DFT results

Q: What does SevenNet-l3i5 (machine-learned potential) give for PdPt₃Ge₂Si₂ (Pm)?
A: The E_f is -0.59 eV atom⁻¹.

Q: What does PBE+D3 give for K₃HI₂ (P4/mmm)?
A: The E_f is -1.15 eV atom⁻¹.

Q: What does PET-OMat-S (machine-learned potential) give for NbAl₅ (R-3c)?
A: The E_f is -0.23 eV atom⁻¹.

Q: What does LDA give for In3GaSe4 (Pm) (remark: doubtful: it includes the strain energy of another functional's geometry)?
A: The E_f is -0.48 eV atom⁻¹.

Task: estimate the r2SCAN result for PbVN2F2 (Pm) (remark: doubtful: it includes the strain energy of another functional's geometry).
Answer: E_f -1.11 eV atom⁻¹

Task: estimate the revPBE result for HfZrNbN₃ (P-3m1) (remark: doubtful: it includes the strain energy of another functional's geometry).
Answer: E_f -1.31 eV atom⁻¹

Q: What does r2SCAN give for Ni₂In₃ (P-3m1) (remark: doubtful: it includes the strain energy of another functional's geometry)?
A: The E_f is -0.22 eV atom⁻¹.
As measured, it has a formation enthalpy of -104 kJ/mol (at 298 K).

Task: estimate the PET-MAD-S 1.6 (machine-learned potential) result for Hg₂Al₃InSe₈ (C2).
Answer: E_f -0.77 eV atom⁻¹

Task: estimate the r2SCAN+rVV10 result for PbGe (F-43m).
Answer: E_f 0.27 eV atom⁻¹

Q: What does PET-OMat-S (machine-learned potential) give for cubic perovskite RbGeBr₃?
A: The E_f is -1.20 eV atom⁻¹.

Task: estimate the SevenNet-0 (machine-learned potential) result for Hg₆Se₅Te (P3m1).
Answer: E_f -0.20 eV atom⁻¹

Task: estimate the PBE+D3(BJ) result for NbW₃S₇Se (Pm).
Answer: E_f -0.95 eV atom⁻¹

Task: estimate the PBE result for K₂ZnZrS₄ (F-43m).
Answer: E_f -0.98 eV atom⁻¹

Task: estimate the r2SCAN result for SnGe (I-4m2).
Answer: E_f 0.28 eV atom⁻¹

Task: estimate the PET-OMAD-S (machine-learned potential) result for SiSn (C2/c).
Answer: E_f 0.09 eV atom⁻¹

Task: estimate the revPBE result for Ba₂InNbO₆ (P4/mmm) (remark: doubtful: it includes the strain energy of another functional's geometry).
Answer: E_f -2.48 eV atom⁻¹

Task: estimate the LDA result for Ge₄SSeTe₂ (Pm) (remark: doubtful: it includes the strain energy of another functional's geometry).
Answer: E_f -0.16 eV atom⁻¹

Q: What does LDA give for LuPbAsI2 (P-6m2) (remark: doubtful: it includes the strain energy of another functional's geometry)?
A: The E_f is -0.51 eV atom⁻¹.

Q: What does PET-OMat-S (machine-learned potential) give for Ru₂CoNiSi₈ (Cm)?
A: The E_f is -0.40 eV atom⁻¹.

Task: estimate the revTPSS result for In₂AlP₂As (P3m1) (remark: doubtful: it includes the strain energy of another functional's geometry).
Answer: E_f -0.26 eV atom⁻¹

Task: estimate the MACE-MPA-0 (machine-learned potential) result for MnP-type FeAs (Pnma).
Answer: E_f -0.23 eV atom⁻¹
As measured, it has a formation enthalpy of -43.51 kJ/mol, or -0.2255 eV/atom (westerveldite, 298.15 K).

Q: What does SCAN give for Al₄PSb₃ (Pmm2) (remark: doubtful: it includes the strain energy of another functional's geometry)?
A: The E_f is -0.30 eV atom⁻¹.

Task: estimate the r2SCAN result for Ti₂Ta₂Ru₅Al (Amm2).
Answer: E_f -0.71 eV atom⁻¹

Task: estimate the PBEsol result for Sn2SiGeTe8 (Pmmm).
Answer: E_f 0.19 eV atom⁻¹

Task: estimate the r2SCAN+SOC result for a freestanding sheet of Sn₂SbPCl₂.
Answer: E_f -0.40 eV atom⁻¹

Task: estimate the PBE result for LaAg₂ (Imma) (remark: doubtful: it includes the strain energy of another functional's geometry).
Answer: E_f -0.29 eV atom⁻¹

Task: estimate the r2SCAN result for Pb₂HfTiO₆ (P4/mmm).
Answer: E_f -2.61 eV atom⁻¹

Task: estimate the PBE result for K₂ZrMoO₆ (P4/mmm).
Answer: E_f -2.44 eV atom⁻¹

Q: What does PBEsol give for InGaAsSb (P3m1)?
A: The E_f is -0.11 eV atom⁻¹.

Task: estimate the r2SCAN result for AlTa5C6 (P-3m1).
Answer: E_f -0.58 eV atom⁻¹

Q: What does PET-OMat-S (machine-learned potential) give for TiVNbN₃ (P3m1)?
A: The E_f is -1.23 eV atom⁻¹.

Q: What does r2SCAN give for CdAlTlTe4 (I-4)?
A: The E_f is -0.43 eV atom⁻¹.